Simulation summary

Formula & Symmetry & System & Method & Remark & Maximum zone-center phonon frequency (no LO-TO splitting) [cm-1] & measured \\
\hline
YAuSe$_{2}$ & R$\bar{3}$m & - & DFT-PBEsol & without LO-TO splitting & 259 & - \\
Na$_{2}$LiInBr$_{2}$Cl$_{4}$ & P1 & uniaxial strain ∥ [100]: +0.8% & DFT-r2SCAN & without LO-TO splitting & 269 & - \\
Al$_{8}$Si & I4/mmm & - & DFT-PBEsol & without LO-TO splitting & 293 & - \\
HfIrCu & Cmcm & -2.25% isotropic strain within the (010) plane & PET-MAD-S 1.6 (machine-learned potential) & without LO-TO splitting & 256 & - \\
CdRuPdIn & F$\bar{4}$3m & in the MgRuPdIn lattice & DFT-HSE06 & without LO-TO splitting & 203 & - \\
InSb-IV & Cmcm & - & DFT-PBEsol & without LO-TO splitting & 134 & InSb (F-43m): highest zone-centre phonon 184.8 cm⁻¹ \\
BaIrSnO$_{6}$ & P312 & - & HSEsol & not the ground state; without LO-TO splitting & 746 & - \\
Si$_{5}$C$_{3}$ & R3m & uniaxial strain ∥ [0001]: -2% & Tersoff (force field) & without LO-TO splitting & 1206 & - \\
gamma-CsPbI$_{3}$ & Pnma & -1% isotropic strain within the (001) plane & MACE-MPA-0 (machine-learned potential) & without LO-TO splitting & 125 & - \\
CdSnZn$_{2}$Te$_{4}$ & I$\bar{4}$ & uniaxial strain ∥ [001]: -1.5% & DFT-HSE06 & without LO-TO splitting & 168 & - \\
BaBi$_{2}$Al$_{2}$O$_{7}$ & R32 & +1.5% isotropic strain within the (0001) plane & MACE-MPA-0 (machine-learned potential) & without LO-TO splitting & 881 & - \\
CsAgPo & P4/nmm & - & DFT-r2SCAN & without LO-TO splitting & 86 & - \\
InAl3N4 & Amm2 & - & DFT-r2SCAN & without LO-TO splitting & 752 & - \\
LaNb$_{2}$Ru$_{3}$ & P4/mmm & +0.8% isotropic strain within the (100) plane & DFT-PBEsol & without LO-TO splitting & 254 & - \\
SrIrZn2 & R3m & -3% biaxial strain in the (0001) plane & DFT-HSE06 & without LO-TO splitting & 257 & - \\
PdAuIn$_{2}$ & P4/mmm & under 10 GPa & MACE-MPA-0 (machine-learned potential) & without LO-TO splitting & 177 & - \\
ZrIr$_{2}$Ga & I4/mmm & - & DFT-PBEsol & without LO-TO splitting & 236 & - \\
Mg$_{5}$PdSn & P4/mmm & - & PET-MAD-S 1.6 (machine-learned potential) & without LO-TO splitting & 279 & - \\
YbPt$_{2}$Si$_{2}$ & I4/mmm & - & MACE-MPA-0 (machine-learned potential) & without LO-TO splitting & 375 & - \\
CoPt$_{8}$ & I4/mmm & - & MEAM (force field) & without LO-TO splitting & 184 & - \\
NaLi$_{2}$MoF$_{6}$ & R$\bar{3}$ & uniaxial strain ∥ [0001]: -1.5% & DFT-HSE06 & without LO-TO splitting & 536 & - \\
ordered ZnS$_{0.8}$Te$_{0.2}$ & P3m1 & uniaxial strain ∥ [1$\bar{1}$00]: -1% & PET-OMAD-S (machine-learned potential) & without LO-TO splitting & 341 & - \\
Ba$_{2}$ZnGe & Fm$\bar{3}$m & in the Ba$_{2}$ZnSn lattice & DFT-r2SCAN & without LO-TO splitting & 85 & - \\
HfSnS$_{2}$Te$_{2}$ & P3m1 & +3% [11$\bar{2}$0] uniaxial strain, lateral dimensions fixed & r2SCAN+D3(BJ) & without LO-TO splitting & 291 & - \\
BaCaSr$_{4}$In$_{2}$O$_{2}$ & I4/mmm & +3.38% shear, axes [001] and [100] & DFT-PBEsol & without LO-TO splitting & 302 & - \\
Cu2ZnCl4 & I-42m & - & DFT-r2SCAN & without LO-TO splitting & 284 & - \\
AlPO$_{4}$ & P2$_{1}$ & +2.4% isotropic strain within the (001) plane & PET-OMat-S (machine-learned potential) & without LO-TO splitting & 1243 & - \\
SnSb$_{4}$Te$_{7}$ & P$\bar{3}$m1 & - & rVV10 & without LO-TO splitting & 155 & - \\
Al$_{2}$In$_{2}$PAsSb$_{2}$ & Fmm2 & - & DFT-r2SCAN & without LO-TO splitting & 361 & - \\
SrNb$_{2}$O$_{6}$ & C2/m & - & DFT-r2SCAN & without LO-TO splitting & 858 & - \\
SnSe$_{2}$ & Pbcn & - & MACE-MPA-0 (machine-learned potential) & without LO-TO splitting & 152 & - \\
spinel MgV$_{2}$O$_{4}$ & Fd$\bar{3}$m & uniaxial strain ∥ [001]: -1.6% & DFT-PBEsol & not the ground state; without LO-TO splitting & 675 & - \\